| Crystal | Space group | System | Functional | Remark | Result | measured |
|---|---|---|---|---|---|---|
| Sc3Pd2Ni(10-10) surface | P-3m1 | film thickness 3.9 Å | r²SCAN | - | nearest-neighbor distance averaged over all atoms 2.524 Å; film thickness t from the outermost nuclear positions 3.033 Å; closest atom–atom distance 2.424 Å | - |
| perovskite bismuth indate | Pna21 | - | GGA-PBEsol | - | average volume per atom 14.0 Å3/atom | volume = 13.99 Å³/atom (diffraction) |
| ferroelectric orthorhombic hafnium oxide | - | scandium substituting for hafnium, 1 out of 8 | DFT-LDA | doubtful: it includes the strain energy of another functional's geometry | ΔE_sub 2.75 eV | - |
| LaRu2Sb2 | Cmme | platinum substituting for ruthenium (5-fold site), 1 out of 12 | DFT-LDA | doubtful: it includes the strain energy of another functional's geometry | ΔE_sub -1.30 eV | - |
| Ag4Zn2Al | Cmmm | neutral zinc-on-aluminum antisite defect, 28-atom simulation cell | r²SCAN | doubtful | density of electronic states g(E) within roughly 0.4 eV on either side of the Fermi level 0.267 states/eV per atom | - |
| Y4C2Te | P21/m | neutral Y vacancy (14-fold site), 28-atom cell, from the pure elements | GGA-PBEsol | - | energy of formation 2.69 eV | - |
| Ni2SnSb(010) surface | Pbcm | film thickness 10.2 Å | r²SCAN | - | nearest-neighbor distance averaged over all atoms 2.529 Å; film thickness t from the outermost nuclear positions 8.907 Å; closest atom–atom distance 2.479 Å | - |
| KClF2(11-20) surface | R-3m | film thickness 8.6 Å | r2SCAN+D3(BJ)-ATM | - | surface energy σ 0.23 J m⁻² | - |
| Zr2Fe2Cu | C2/c | - | r²SCAN | - | a-axis length 8.832 Å; b lattice parameter 4.938 Å; c lattice constant 7.373 Å; mass density 7.707 g/cm3; nearest-neighbor distance averaged over all atoms 2.399 Å; lattice parameter β (conventional cell) 106.5 degrees | - |
| Ba2LaTaO6 | R-3 | - | GW (G₀W₀@r2SCAN) | - | calculated largest gap near E_F 5.214 eV; calculated E_LUMO − E_HOMO 5.214 eV | - |
| GdCu | Pm-3m | - | optPBE-vdW | - | density of electronic states g(E) within roughly 0.2 eV on either side of the Fermi level 0.874 states/eV per atom; ⟨v_F⟩ 4.264 10⁵ m/s; spin polarization near the Fermi level -7.97 %; largest on-site spin moment 6.786 μ_B | - |
| silver antimony sulfide (AgSbS2) | P2/c | (001) face, film thickness 10.8 Å | MACE-MPA-0 (machine-learned potential) | - | surface energy σ 0.10 J m⁻² | - |